Simulation summary

| crystal | symmetry | system | functional | calculated bandgap energy [eV] | experiment |
|---|---|---|---|---|---|
| TiWO5 | I4mm | at 3 GPa | LDA | 0.54 | - |
| Si3C | R3m | at 5 GPa | PBE | 0.00 | - |
| Ru2Br3I3 | Amm2 | +1.2% biaxial strain in the (100) plane | rev-vdW-DF2 | 0.00 | - |
| InGaSb2 | C222 | +3% shear strain between [010] and [100] | PBEsol | 0.00 | unstrained Ga0.5In0.5Sb (alloy, F-43m): band gap = 0.34 eV |
| SnGeSi6 | P-42m | at 2 GPa | GW (G0W0@PBE) | 0.51 | - |
| PbZrO2Se | P4/mmm | at 2.5 GPa | PBEsol | 0.86 | - |
| α-quartz SiO2 | P3221 | - | GW (G0W0@PBEsol) | 8.86 | band gap = 9.0 eV (quartz, approximate) |
| NaBiPI | R3m | on the lattice of AgBiPI | PBEsol | 1.05 | - |
| GeSiO4 | C2221 | - | PBEsol | 4.15 | - |
| RuNi2Pb | Fm-3m | - | vdW-DF | 0.00 | - |
| MoS2 | - | 2D sheet, +1.6% biaxial strain in its plane | HSE06 | 1.99 | - |
| rock-salt ZnO | Fm-3m | - | GW (G0W0@PBE) | 1.97 | ZnO (P63mc): band gap = 3.2 eV (300 K) |
| GaAl5P6 | Cm | +3% biaxial strain in the (100) plane, other dimensions held | GLLB-SC | 2.66 | - |
| ZnSnBr6 | - | 2D sheet | HSE06 | 3.21 | - |
| HfSn2SSe5 | - | 2D sheet, -0.5% uniaxial strain along a shortest lattice vector | HSE06@PBE | 0.95 | - |
| 3C-SiC | F-43m | - | TPSS | 1.31 | band gap = 2.39 eV (3C, 298 K) |
| HgZnTe2 | P3m1 | - | PBE0 | 1.49 | - |
| MgCdSn2O6 | R3 | at 5 GPa | HSE06@PBE | 3.50 | - |
| Mg2LaSbO6 | R-3 | - | GW (G0W0@PBEsol) | 5.40 | - |
| Si7C4Ge3 | R3m | at 1 GPa | GFN1-xTB (tight binding) | 0.00 | - |
| perovskite MgGeO3 | Pnma | -0.5% biaxial strain in the (001) plane | PBEsol | 3.17 | unstrained MgGeO3 (Pbca): optical gap = 5.68 eV (polycrystal, 295 K, diffuse reflectance) |
| Si2GeO6 | C222 | +2% biaxial strain in the (001) plane | mBJ | 7.37 | - |
| Y3Sc2AlN6 | P2/m | - | r²SCAN | 0.66 | - |
| ScZnInC2 | P-4m2 | - | PBEsol | 0.40 | - |